Computed values

## CuK₃GeSi₃ (Pmn2₁, no. 31), point defect V(Cu)[0], Cu-rich
DFT-r2SCAN results
defect formation enthalpy ΔH_f: 1.40 eV

## FeCo2 (I4/mmm)
DFT-r2SCAN results
magnetization M: 2.19 Bohr magnetons per atom

## Ta₂Hf₄Sc₂C₇ (R-3m, no. 166)
DFT-r2SCAN results
bulk modulus B_0: 199 GPa

## NaLiMgGeSe4 (I-4)
DFT-HSE06 results
calculated lowest direct bandgap: 3.28 eV
calculated band gap including spin-orbit coupling: 2.90 eV

## Cs3Ti10O10N5 (C2/m)
DFT-r2SCAN results
V/N: 13.2 Å^3/atom

## Mn₄N₃ (Cmmm, no. 65)
DFT-r2SCAN results
bulk modulus B_0: 133 GPa

## Ti2O3 (Immm)
DFT-HSE06 results
V/N: 11.1 Å^3/atom
expt.: Ti2O3 (R-3c): volume = 10.44 Å³/atom (diffraction)

## Ni₈La₃P₈ (P4/mmm, no. 123)
DFT-r2SCAN results
formation energy from the elements: -0.90 eV atom⁻¹

## magnesium orthotellurate (Mg₃TeO₆) (C2/c, no. 15)
DFT-r2SCAN results
formation energy from the elements: -2.31 eV atom⁻¹

## Re2BC (P-6m2)
DFT-r2SCAN results
bulk modulus B_0: 402 GPa

## W₂ScTlO₈ (P-3m1, no. 164)
r2SCAN+rVV10 results
bulk modulus B_0: 44 GPa

## Cs₇SbTe₂(110) surface (Cmc2₁, no. 36)
r2SCAN+rVV10 results
E_vac − E_CBM (semilocal DFT): 1.46 eV
semi-local DFT ionization potential (IP): 1.64 eV

## B₁₄As₃P₁₁ (P-4m2, no. 115)
r2SCAN+rVV10 results
formation energy from the elements: -0.40 eV atom⁻¹

## Mg10VO12 (C2)
r2SCAN+U results
formation energy from the elements: -2.94 eV atom⁻¹

## KBaPtInTe4 (I4/mcm)
r2SCANh results
calculated electronic band gap: 1.65 eV

## Rh₆Pd₃₀Te₂₃ (P1, no. 1)
DFT-r2SCAN results
ΔE vs. competing phases: 43 meV/atom
D(E_F): 0.41 per eV per atom